Compound  Space group  Case  expt.  Method  Remark  Result
CaLaAuGa  No. 216  -  -  DFT-HSE06  -  theoretical band-gap energy 0.0 eV
Sn4Ge7Si  P3m1  -  -  GAM  -  density of electronic states g(E) within roughly 0.4 eV on either side of the Fermi level 0.145 states/eV per atom
Sc2TiN3  No. 139  -  -  DFT-r2SCAN  -  wavenumber of the lowest-lying optical phonon at the Brillouin zone centre (negative if imaginary) 245.8 cm⁻¹
Cs2NaInBr3Cl3  Fmm2  -  -  M06-HF  -  theoretical band-gap energy 9.2 eV
Sc2C  No. 166  -  -  DFT-HSE06  doubtful: it includes the strain energy of another functional's geometry  ΔEf -0.6 eV atom⁻¹
NaAgAl2S4  No. 82  -  -  HISS  -  wavenumber of the lowest-lying optical phonon at the Brillouin zone centre (negative if imaginary) 65.07 cm⁻¹
Be2ZnCdTe4  No. 6  -  -  r²SCAN+D3(BJ)-ATM  -  wavenumber of the lowest-lying optical phonon at the Brillouin zone centre (negative if imaginary) 41.91 cm⁻¹; ⟨ε∞⟩ 7.374; directionally averaged long-wavelength refractive index 2.716
MgCN2  No. 166  +1% isotropic strain within the (0001) plane  -  DFT (LDA)  -  E_strain 1.208 meV atom⁻¹; mean in-plane stress σ∥ (positive = tensile) 1.792 GPa
Zn5SSe4  R3m  +2.4% biaxial strain in the (11-20) plane, other dimensions held  ZnS0.2Se0.8 (P63mc): band gap = 2.84 eV (nanostructure, UV-vis absorption edge)  GW (G0W0 from PBEsol)  -  theoretical band-gap energy 2.2 eV
TaRh  No. 11  -  -  DFT-PBEsol  -  Poisson's ratio νH in the Hill approximation 0.344; longitudinal wave velocity of the polycrystalline aggregate 4.921 km/s; speed of sound (shear waves, polycrystal) 2.397 km/s; Debye temperature derived from elastic moduli 321.3 K
Sn7Sb  No. 121  -  -  DFT-PBEsol  -  crystallographic density Dx 7.302 g/cm3; average nearest-neighbor distance 3.016 Å; a 8.251 Å; c 6.365 Å; mean distance between the antimony site and the 6 closest atoms 3.079 Å
Ba2CuNiO4  C2/m  -3% biaxial strain in the (001) plane, other dimensions held  -  DFT-PBEsol  -  largest on-site spin moment 0.478 μ_B; E_strain 20.86 meV atom⁻¹; mean in-plane stress σ∥ (positive = tensile) -7.772 GPa